Simulation summary

crystal	symmetry	system	expt.	theory	remark	result
trigonal Cs2LaAgI6	#164	-	-	DSH	-	calculated smallest direct gap 4.796 eV
orthorhombic Ba2SnO4	#55	-	-	HSE12	-	calculated smallest direct gap 4.520 eV; harmonic average of the effective mass of holes over crystal directions 1.766 m0; isotropic shear modulus μ (Hill approximation) 40.54 GPa; Young's modulus E in the Hill approximation 107.6 GPa; Hill-averaged Poisson ratio 0.327; longitudinal sound velocity vl (polycrystalline) 4.917 km s⁻¹
orthorhombic CaO2	#63	-	-	WC	-	calculated smallest direct gap 3.017 eV
tetragonal YAl3N4	#121	in the unit cell of YGa3N4	-	HSE06	-	calculated smallest direct gap 4.132 eV
orthorhombic LiTlCl2	#63	-	-	sX-LDA	-	calculated smallest direct gap 4.178 eV
tetragonal In2Ga2AlSb5	#119	-	-	HSE06	-	calculated smallest direct gap 0.729 eV
monoclinic AlGa3P3As	#6	-	-	HSE06	-	calculated smallest direct gap 2.063 eV
trigonal Ba3SrTaNbO9	#156	-	-	WC	-	calculated smallest direct gap 3.285 eV
tetragonal LiCu2VSe4	#111	-	-	HSE06	-	calculated smallest direct gap 1.794 eV
SnGe5N8	F-43m	+1.6% biaxial strain in the (001) plane, other dimensions held	-	HISS	-	calculated smallest direct gap 3.519 eV
half-Heusler TiPdSn	#216	-	-	r2SCAN	-	calculated smallest direct gap 1.294 eV
monoclinic Ba2PbGeO6	#4	-	-	DD-PBE0	-	calculated smallest direct gap 4.291 eV
rhombohedral MgCN2	#166	uniaxial [11-20] strain of -2.4%	-	HLE16	-	calculated smallest direct gap 5.362 eV
RuGa2	Fddd	-1% biaxial strain in the (100) plane	-	LDA	-	calculated smallest direct gap 1.119 eV
tetragonal TiSiO4	#88	-	-	HSE06	-	calculated smallest direct gap 4.220 eV
rhombohedral Pb4GeSe3Te2	#160	-	-	r2SCAN	doubtful: the cell's symmetry or starting geometry may have kept it from a lower structure	calculated smallest direct gap 0.465 eV
rhombohedral In2Al5As4P3	#160	-	-	HSE12	-	calculated smallest direct gap 2.200 eV
Bi2OS2	P4/nmm	-	optical gap = 0.99 eV (from a Tauc plot that assumes a direct transition, at an unstated temperature, by diffuse reflectance, on a powder)	mBEEF	-	calculated smallest direct gap 1.061 eV
LaLuV2O8	I-4m2	on the lattice of LuInV2O8	-	HISS	-	calculated smallest direct gap 5.587 eV
orthorhombic BaAg2SiS4	#23	in the unit cell of BaAg2SiSe4	unstrained BaAg2SiS4 (I-42m): smallest direct gap = 2.7 eV (powder, diffuse reflectance)	SCAN	-	calculated smallest direct gap 1.858 eV
wolframite-type InVO4	-	(100) in-plane biaxial strain of -1.5%	-	HSE06	-	calculated smallest direct gap 3.139 eV
triclinic CsYIn2I4Br2	#1	under uniaxial strain of +2% in the [001] direction, other dimensions fixed	-	HSE06	-	calculated smallest direct gap 3.167 eV
SrSn5Te6	C2/m	-	-	M06-SX	-	calculated smallest direct gap 0.793 eV
rhombohedral In2Ga2AlAs5	#160	in the unit cell of In2Ga2AlP5	-	HSE12	-	calculated smallest direct gap 1.573 eV
trigonal Sr2SnSe3	#164	-	-	vdW-DF-cx	-	calculated smallest direct gap 1.434 eV
rhombohedral CdMg3S4	#160	at 0.5 GPa	-	r2SCAN	-	calculated smallest direct gap 2.819 eV
trigonal Cd3Zn3S2Te4	#156	applied [1-100]–[0001] shear of +2.25%	-	HSE06	-	calculated smallest direct gap 0.911 eV; E(ε) − E(0) 0.724 meV/atom; σ_shear 0.357 GPa
Hg4SnPb3S4	P3m1	-	-	r2SCAN	-	calculated smallest direct gap 0.691 eV
Au2InAlTe4	I-4	-	-	r2SCAN	-	calculated smallest direct gap 0.166 eV
trigonal Mg2Hg2SSe3	#156	(10-10) in-plane biaxial strain of -3%	-	HISS	-	calculated smallest direct gap 1.276 eV; E(ε) − E(0) 11.81 meV/atom; average in-plane stress (tensile positive) -2.357 GPa
Ag2CdSnS4	I-42m	-	-	B1WC	-	calculated smallest direct gap 1.203 eV
monoclinic HfTiO4	#11	-	-	PBEsol	-	calculated smallest direct gap 3.630 eV